We ran r²SCAN+rVV10 on K2TaNbO6 (P4/mmm) ([110], [001] shear strain component = +4.5%) and found that its calculated energy gap is 1.92 eV. As measured, unstrained KTa0.5Nb0.5O3 (alloy) has a band gap of 3.6 eV.

When MgZn7O8 (Pm) (+1.6% (010) biaxial strain) is calculated with PBEsol+D3(BJ), the calculated energy gap is 0.80 eV.

When ZrSSe (P3m1) is calculated with HSE, the calculated energy gap is 1.05 eV. Experiment gives ZrSSe (alloy, P-3m1) a band gap of 1.32 eV (optical absorption).

When Cs2TeCl6 (Fm-3m) is calculated with GW (G0W0 from PBE), the calculated energy gap is 3.86 eV. In experiments on it, the optical gap is 2.51 eV (powder, optical absorption edge).

When wurtzite ZnS (P63mc) (+2.4% biaxial strain in the (0001) plane, other dimensions held) is calculated with HSE06@PBE, the calculated energy gap is 2.98 eV. Experiment gives unstrained ZnS (2H, P63mc) a band gap of 3.91 eV (2 K, gap at Gamma).

We ran HSE06@PBE on anti-K2NiF4-type Sr4P2O (+4.5% biaxial (001) strain at constant perpendicular cell length) and found that its calculated energy gap is 1.91 eV.

We ran HSE on an ultrathin sheet of BiSbS3 and found that its calculated energy gap is 1.41 eV.

We ran GW (G0W0 from PBE) on InGaP2 (P3m1) (+1.5% shear strain between [11-20] and [1-100]) and found that its calculated energy gap is 1.34 eV. Experiment gives unstrained Ga0.5In0.5P (alloy, F-43m) a band gap of 1.9 eV (298 K, direct, disordered, lattice-matched to GaAs, spectroscopic ellipsometry).

When PdNi2 (Immm) (uniaxially strained by -0.75% along [001]) is calculated with GGA-PBE, the calculated energy gap is 0.00 eV.

We ran LDA on TiS2 (P-3m1) (on the lattice of SnS2) and found that its calculated energy gap is 0.16 eV. Experimentally, TiS2 (P-3m1) has a band gap of 0.3 eV (give or take 0.1, an indirect gap, at an unstated temperature, by angle-resolved photoemission, on a nearly stoichiometric sample).

When Mn2P (P-62m) is calculated with RPBE, the calculated energy gap is 0.00 eV. Experimentally, it has a band gap of 0 eV (a metal, no gap).

When MgSiAs2O8 (Amm2) (uniaxially strained by +2% along [010]) is calculated with HSE06@PBE, the calculated energy gap is 4.06 eV.

We ran HSE06@PBE on Sn3GeO4 (C2/m) and found that its calculated energy gap is 2.46 eV.

When Al2PCl2Br (P2/m) is calculated with r²SCAN+rVV10, the calculated energy gap is 2.26 eV.

When β-NaHSO4 is calculated with GGA-PBE, the calculated energy gap is 5.50 eV.

When ZrSi2O6 (C2) (-1% uniaxial strain along [100]) is calculated with GGA-PBE, the calculated energy gap is 5.18 eV.

We ran GGA-PBE on HfZrTiGeO8 (I-4) (+1% (001) biaxial strain) and found that its calculated energy gap is 3.11 eV.

We ran WC on Ga2S2Te (I4/mmm) (at the lattice parameters of In2S2Te) and found that its calculated energy gap is 0.00 eV.

We ran r²SCAN on SnC (P63mc) and found that its calculated energy gap is 1.07 eV.

We ran GW (G0W0 from PBE) on NaAgNb2O6 (R3) and found that its calculated energy gap is 3.48 eV.

We ran GW (G0W0 from LDA) on hexagonal BN (+1% (0001) biaxial strain) and found that its calculated energy gap is 4.81 eV. When unstrained BN (hexagonal, P63/mmc) is measured, the band gap is 6.4 eV (approximate).

We ran HSE06@PBE on GaAl4As5 (Imm2) (+1% uniaxial strain along [001]) and found that its calculated energy gap is 1.99 eV.

When NbNi3 (I4/mmm) (pressure: 6 GPa) is calculated with GGA-PBEsol, the calculated energy gap is 0.00 eV.

We ran SCAN on Ge2Ga2O5 (P-3m1) (pressure: 1 GPa) and found that its calculated energy gap is 0.78 eV.

When B6N5P (R32) is calculated with optB86b-vdW, the calculated energy gap is 1.92 eV.

We ran GGA-PBEsol on ScCu2GaO4 (P-3m1) (+1.5% (0001) biaxial strain) and found that its calculated energy gap is 0.95 eV.

We ran revTPSS on 1T-MoTe2 (pressure: 1 GPa) and found that its calculated energy gap is 0.00 eV. In experiments on MoTe2 (phase not stated) at ambient pressure, the band gap is 1.0 eV (approximate).

When ErV2CoH6 (Amm2) is calculated with LDA (remark: not the ground state), the calculated energy gap is 0.00 eV.

When Ni3Sn2Bi2 (C2/m) (+3% biaxial strain in the (001) plane) is calculated with r²SCAN, the calculated energy gap is 0.00 eV.

When W3Mo5N8 (P3m1) (pressure: 6 GPa) is calculated with r²SCAN, the calculated energy gap is 0.00 eV.

We ran GW (G0W0 from PBE) on Ga3PAs2 (Cc) (+2.25% biaxial strain in the (010) plane) and found that its calculated energy gap is 1.23 eV.

We ran optB88-vdW on VAsBr (P3m1) (uniaxially strained by +1% along [1-100]) and found that its calculated energy gap is 0.00 eV.